H16 Li12 Si1 [I4̄3m] (face: (1 1 0)) was studied in DFT-r2SCAN, where its weighted surface energy of the Wulff shape equals 0.18 J/m2, its proportion of the equilibrium particle surface occupied by the dominant facet type equals 100 %, its particle flatness (Wulff model) equals 1, its elongation of the equilibrium morphology equals 1, its Wulff shape sphericity Ψ equals 0.81 and its formation energy E_f of 5 nm NPs equals -0.289 eV atom⁻¹.
Within r2SCAN+rVV10, gallium antimonate (100) [I4₁md] is found to have an E_vac − E_VBM (semilocal DFT) of 8.20 eV and an EA (semi-local DFT) of 6.48 eV.
Ta5Nb7 [Cmmm] was studied in DFT-r2SCAN, where its computed energy gap equals 0.00 eV.
Within DFT-r2SCAN, Al1 Fe3 N4 (101) [P4̄m2] (remark: may be polar) is found to have a surface energy γ of 1.95 J/m2.
Ag8 Hf1 K8 Mg8 O32 Sn7 [P1] was studied in r2SCAN+rVV10, where its ρ equals 5.66 g/cm3, its ΔE vs. competing phases equals 13 meV atom⁻¹ and its E_coh per atom equals 4.60 eV atom⁻¹.
Within r2SCAN+rVV10, Cd1 Cl3 F1 H4 O1 [C2/m] is found to have a bulk modulus B of 19 GPa.
Al1 Co1 Nb1 [Pnma] was studied in DFT-r2SCAN, where its atomic volume equals 14.7 Å³/atom.
In experiments on BN (F-43m), the band gap is 6.2 eV (zinc blende, soft x-ray emission spectroscopy). Within r2SCANh, BN [F-43m] is found to have a computed energy gap of 5.76 eV.
tin hexaselenohypodiphosphate [R3̄] was studied in HSE06+D3, where its formation energy from the elements equals -0.25 eV atom⁻¹.
Within DFT-r2SCAN, RhIrSi2 [P21] (no spin) is found to have a ρ of 11.20 g/cm3, an E_coh per atom of 6.19 eV atom⁻¹ and a total density of states (TDOS) at EF of 0.078 per eV per atom.
Experiment gives SrO (Fm-3m) a volume of 17.01 Å³/atom (diffraction). strontium monoxide [P6₃/mmc] was studied in DFT-r2SCAN, where its atomic volume equals 17.1 Å³/atom.
Be1 F4 Hg1 [Cmcm] was studied in DFT-HSE06, where its computed smallest direct band-gap energy Eg,dir equals 4.82 eV and its computed band gap including spin-orbit coupling equals 4.27 eV.
Ga4 W1 (110) [Im3̄m] was studied in DFT-r2SCAN, where its r2SCAN molecular adsorption energy of H₂O equals -0.45 eV.
Within DFT-r2SCAN, Ca1 F1 N1 O1 Sr2 (103) [Imm2] is found to have a surface energy γ of 0.59 J/m2.
Cu3In [P63/mmc] was studied in DFT-r2SCAN, where its computed energy gap equals 0.00 eV.
P2 S2 Zr3 [Cmmm] was studied in DFT-r2SCAN, where its magnetization M equals 0.00 μ_B/atom.